Computed values

Pt3Fe3Co2 [P-4m2] | PET-OMat-S (machine-learned potential) (remark: without LO-TO splitting) | highest Γ-point phonon frequency 231 cm⁻¹
In4BAlAs5P [Cm] | PET-OMat-S (machine-learned potential) (remark: without LO-TO splitting) | highest Γ-point phonon frequency 512 cm⁻¹
Zn4S2SeTe [Pmm2], -2% (010) biaxial strain | DFT (PBEsol) (remark: without LO-TO splitting) | highest Γ-point phonon frequency 309 cm⁻¹
CaIn2Sn [P4/mmm] | PET-OMAD-S (machine-learned potential) (remark: without LO-TO splitting) | highest Γ-point phonon frequency 186 cm⁻¹
Ta2CuAl [Pmmm] | PET-MAD-S 1.6 (machine-learned potential) (remark: without LO-TO splitting) | highest Γ-point phonon frequency 349 cm⁻¹
CuPt-ordered GaAlAs2 [R3m], -1.5% uniaxial strain along [0001] | DFT-LDA (remark: without LO-TO splitting) | highest Γ-point phonon frequency 372 cm⁻¹
YbScSi2 [Amm2] | DFT (PBE) (remark: without LO-TO splitting) | highest Γ-point phonon frequency 384 cm⁻¹
CsCl-type SiRu [Pm-3m] | DFT (PBE) (remark: without LO-TO splitting) | highest Γ-point phonon frequency 221 cm⁻¹
Cd3ZnS4 [P-43m], +3% shear strain between [001] and [110] | DFT (PBEsol) (remark: without LO-TO splitting) | highest Γ-point phonon frequency 298 cm⁻¹
CsSbP2O8 [P-3], -1.6% strain applied along the [0001] axis | DFT (PBEsol) (remark: without LO-TO splitting) | highest Γ-point phonon frequency 1224 cm⁻¹
zirconium germanate [P4/nbm] | rigid-ion Morse (force field) (remark: without LO-TO splitting) | highest Γ-point phonon frequency 942 cm⁻¹ [measured: ZrGeO4 (I41/a): highest zone-centre phonon 802 cm⁻¹ (powder, Raman spectroscopy)]
InAlN2 [P4/mmm] | PET-OMat-S (machine-learned potential) (remark: without LO-TO splitting) | highest Γ-point phonon frequency 620 cm⁻¹
TaNbN2 [P-6m2] | PET-OMAD-S (machine-learned potential) (remark: without LO-TO splitting) | highest Γ-point phonon frequency 664 cm⁻¹
lithium magnesium nitride [Pnma], -1.5% (100) biaxial strain | DFT (PBEsol) (remark: without LO-TO splitting) | highest Γ-point phonon frequency 629 cm⁻¹
La2GaBO6 [Fm-3m] | MACE-MPA-0 (machine-learned potential) (remark: without LO-TO splitting) | highest Γ-point phonon frequency 698 cm⁻¹
ThRu2Pb2 [I4/mmm] | DFT (PBEsol) (remark: without LO-TO splitting) | highest Γ-point phonon frequency 230 cm⁻¹
Nb2WRuO8 [Cmm2] | PET-OMat-S (machine-learned potential) (remark: without LO-TO splitting) | highest Γ-point phonon frequency 704 cm⁻¹
GeSiO4 [Cmmm] | revPBE (remark: without LO-TO splitting) | highest Γ-point phonon frequency 833 cm⁻¹
Al4PAs3 [P3m1] | DFT (PBE) (remark: without LO-TO splitting) | highest Γ-point phonon frequency 421 cm⁻¹
zinc-blende magnesium telluride | PET-MAD-S 1.6 (machine-learned potential) (remark: without LO-TO splitting) | highest Γ-point phonon frequency 239 cm⁻¹ [measured: MgTe (phase not stated): zone-centre TO phonon 235 cm⁻¹ (300 K, Raman spectroscopy)]
Mg2Bi [P6/mmm] | DFT-LDA (remark: doubtful; without LO-TO splitting) | highest Γ-point phonon frequency 279 cm⁻¹
NiMn2SnO6 [R3] | MACE-MPA-0 (machine-learned potential) (remark: not the ground state; without LO-TO splitting) | highest Γ-point phonon frequency 576 cm⁻¹
Ag2ClBr [P4/nmm] | PBE+D3 (remark: without LO-TO splitting) | highest Γ-point phonon frequency 189 cm⁻¹
Ta3SiC4 [P-43m] | PET-OMAD-S (machine-learned potential) (remark: without LO-TO splitting) | highest Γ-point phonon frequency 731 cm⁻¹